Computed values

Compound & Symmetry & Case & Theory & Remark & Result & experiment \\
\hline
Sn$_2$Cd$_2$AsP$_2$Sb & No. 5 & - & GGA-PBEsol & - & cell volume per atom 27.8 Å³ per atom & - \\
SrC2 & C2/m & - & HSEsol & - & theoretical E$_g$ 3.61 eV & - \\
Ru$_2$SrS$_4$O$_2$ & No. 5 & +2% biaxial strain in the (001) plane & MACE-MPA-0 (machine-learned potential) & doubtful: it relaxed to a cell whose proportions differ from the given one's by over 8% & E(ε) − E(0) 1.333 meV/atom; average of the two in-plane principal stresses (tension taken as positive) 0.636 GPa & - \\
ScGe$_2$SbS$_5$ & No. 8 & - & HSE12+SOC & - & cell volume per atom 23.8 Å³ per atom & - \\
Zn$_2$MnBa$_2$As$_2$O$_2$ & No. 139 & +0.5% biaxial strain in the (001) plane & PET-OMat-S (machine-learned potential) & without LO-TO splitting & highest optical phonon frequency at Γ 399 cm⁻¹ & - \\
Hg$_2$CdZnSeS$_2$Te & No. 6 & - & GGA-PBEsol & - & transverse acoustic velocity v$_T$ in polycrystalline form 1.548 km/s; θ$_D$ from the mean sound velocity 174.1 K & - \\
GaNb$_2$ & No. 139 & - & r2SCAN meta-GGA & - & lowest ω$_{opt}$(Γ) (< 0 if imaginary) 180.2 cm⁻¹ & - \\
ordered In$_{0.8}$Ga$_{0.2}$As & No. 44 & - & HSE12s & - & theoretical direct band gap 0.585 eV & In0.8Ga0.2As (alloy, zinc blende, F-43m): band gap 0.51 eV (film, 300 K, photoluminescence) \\
InLiS$_2$ & No. 31 & - & r2SCAN+D3(BJ)-ATM & doubtful & directional harmonic mean hole mass ⟨1/m$_h$*⟩⁻¹ 1.197 m_e & - \\
ordered Sc$_{0.5}$Ga$_{0.5}$N & No. 129 & on the lattice of ScInN2 & MS-PBEl & doubtful: a control may not isolate what it is meant to, or may not be quite as described & theoretical E$_g$ 1.09 eV & - \\
Sn$_4$NiPd & No. 166 & - & HSE06 hybrid DFT & - & density of states within about 0.2 eV of the Fermi energy 0.314 states/eV per atom & - \\
R-Nb2O5 & C2/m & - & B1WC & - & theoretical direct band gap 4.308 eV & Nb2O5 (orthorhombic, Pbam): band gap 3.5 eV \\
Ag$_4$SrBaGe$_2$Si$_2$ & No. 38 & - & HSE06 hybrid DFT & - & theoretical E$_g$ 0.00 eV & - \\
RuCuAl2 & P63mc & - & GGA-PBEsol & - & lowest ω$_{opt}$(Γ) (< 0 if imaginary) 71.96 cm⁻¹; ρ$_{ph}$(300 K) in the ab plane 21.57 μΩ·cm; phonon-limited resistivity along the c axis at 300 K 32.47 μΩ·cm; λ$_{ep}$ 0.531; mean free path of electrons at 300 K 5.324 nm & - \\
Cu$_2$PdSr & No. 166 & on the lattice of SrAgCu2 & r2SCAN+SOC & doubtful & density of states within about 0.2 eV of the Fermi energy 0.373 states/eV per atom & - \\
Zn$_2$PdPt$_3$Y$_2$ & No. 156 & - & TPSS & - & theoretical E$_g$ 0.00 eV & - \\